When Ge3SeTe2 [P3m1, No. 156] is calculated with GW (G₀W₀@r²SCAN), the calculated least direct gap is 0.88 eV, the quasiparticle weight at valence top is 0.77, the quasiparticle weight at conduction bottom is 0.77, the calculated band gap with spin-orbit coupling is 0.59 eV and the calculated least direct gap with spin-orbit coupling is 0.84 eV.
We ran HSE06 on Br7Rh3S [P3m1, No. 156] and found that its calculated least direct gap is 2.18 eV and its calculated band gap with spin-orbit coupling is 2.10 eV.
We ran r²SCAN on Eu3B2S6 [C2/c] and found that its calculated least direct gap is 0.12 eV.
When CuLuO2 [P63/mmc, No. 194] is calculated with HSE06, the calculated least direct gap is 4.13 eV and the calculated band gap with spin-orbit coupling is 3.88 eV.
We ran HSE06 on Cl6Li2NaRh [R3, No. 146] and found that its calculated least direct gap is 3.48 eV and its calculated band gap with spin-orbit coupling is 3.45 eV.
We ran r²SCAN on InBO3 [Pnma] and found that its calculated least direct gap is 3.47 eV.
We ran HSE06 on GaH2O6P2Rb [P63mc, No. 186] and found that its calculated least direct gap is 6.49 eV and its calculated band gap with spin-orbit coupling is 6.49 eV.
When Na2BeSi2O6 [Fdd2] is calculated with r²SCAN, the calculated least direct gap is 5.59 eV.
When CsTlCoBr4 [P21/m] is calculated with HSE06, the calculated least direct gap is 3.71 eV and the calculated band gap with spin-orbit coupling is 3.60 eV.
When BaMn2O11Ru4 [C2/c, No. 15] is calculated with HSE06, the calculated least direct gap is 0.60 eV.
When CsCuAuBr6 [P1] is calculated with HSE06, the calculated least direct gap is 2.00 eV and the calculated band gap with spin-orbit coupling is 1.85 eV.
We ran HSE06 on ThO2 (thorium dioxide) [Fm-3m, No. 225] and found that its calculated least direct gap is 6.21 eV, its calculated band gap with spin-orbit coupling is 6.10 eV and its calculated least direct gap with spin-orbit coupling is 6.18 eV. Measurements on it find a band gap of 5.4 eV (fluorite (cubic), single crystal, spectroscopic ellipsometry).
When F6LiRbSi [P312, No. 149] is calculated with r²SCAN, the calculated least direct gap is 8.07 eV.
When Ag2CdS3SiTe [Cm, No. 8] is calculated with GW (G₀W₀@r²SCAN), the calculated least direct gap is 1.86 eV, the quasiparticle weight at valence top is 0.77, the quasiparticle weight at conduction bottom is 0.80, the calculated band gap with spin-orbit coupling is 1.66 eV and the calculated least direct gap with spin-orbit coupling is 1.83 eV.
We ran HSE06 on SeF [P1] and found that its calculated least direct gap is 2.33 eV and its calculated band gap with spin-orbit coupling is 2.02 eV.
We ran HSE06 on As2Ba2CuLi [P-6m2, No. 187] and found that its calculated least direct gap is 1.11 eV and its calculated band gap with spin-orbit coupling is 1.00 eV.
We ran r²SCAN on Cs3F6Sm [C2/m, No. 12] (remark: 4f levels left out) and found that its calculated least direct gap is 6.83 eV.
When HoCuS2 [Pnma] is calculated with HSE06 (remark: 4f levels left out), the calculated least direct gap is 2.70 eV.
We ran HSE06 on K3S6TiU2 [C2/m, No. 12] and found that its calculated least direct gap is 0.58 eV.
We ran HSE06 on ThOS (thorium oxysulfide) [P4/nmm, No. 129] and found that its calculated least direct gap is 2.05 eV, its calculated band gap with spin-orbit coupling is 1.91 eV and its calculated least direct gap with spin-orbit coupling is 1.91 eV. Measurements on it find a band gap of 2.22 eV (single crystal, single-crystal optical absorption).
When Ag3CuO2 [R-3m] is calculated with r²SCAN, the calculated least direct gap is 0.33 eV.
We ran GW (G₀W₀@r²SCAN) on epsilon-InSe [P-6m2] and found that its calculated least direct gap is 1.41 eV, its quasiparticle weight at valence top is 0.77, its quasiparticle weight at conduction bottom is 0.79, its calculated band gap with spin-orbit coupling is 1.39 eV and its calculated least direct gap with spin-orbit coupling is 1.39 eV. Experiment gives it a band gap of 1.31 eV (4 K, near-band-edge photoluminescence peak).
When C10H12O4 [P21/c, No. 14] is calculated with r²SCAN+rVV10, the calculated least direct gap is 5.75 eV.
When Li3TlZn4F12 [Im-3] is calculated with HSE06, the calculated least direct gap is 6.09 eV, the calculated band gap with spin-orbit coupling is 5.74 eV and the calculated least direct gap with spin-orbit coupling is 5.99 eV.